Compound	Symmetry	Theory	Atomic volume [Å³ per atom]	experiment
O13 Sb2 Zr4	C2/c	DFT (r2SCAN)	11.7	-
Ni1 Pd1 Si1	P-62m	DFT (r2SCAN)	12.4	-
BaTi2PdAs4	Cmcm	DFT (r2SCAN)	21.4	-
Mn1 O6 Sn1 Zn2	C2	r2SCAN+U+rVV10	11.2	-
olivine-type lithium magnesium phosphate	-	DFT (r2SCAN)	10.0	volume = 10.05 Å³/atom (diffraction)
Mo1 N3 Na3	C2/m	DFT (r2SCAN)	15.1	-
Ag2 C1 F6 O2 Rh1	P-1	r2SCANh	16.4	-
NiRe2O8	P-3m1	r2SCAN+U	16.0	-
Pd3 Si3 Ti1	P-62m	DFT (r2SCAN)	14.2	-
La1 N4 Sc1 Sr3	P-1	DFT (r2SCAN)	19.3	-
As2 Cr2 Cu1	P21/m	r2SCAN+rVV10	15.5	-
Au1 Mn1 P1 Ti1	P4/nmm	r2SCAN+rVV10	14.1	-
B2 Be3 Si1	Pn-3m	DFT (r2SCAN)	8.5	-
MgWMo2Se6	Cmcm	r2SCAN+rVV10	20.8	-
Mn5O8	R-3	r2SCAN+U	10.7	Mn5O8 (C2/m): volume = 10.42 Å³/atom (diffraction)
antiperovskite MgNi3C	-	DFT (PBEsol)	10.7	-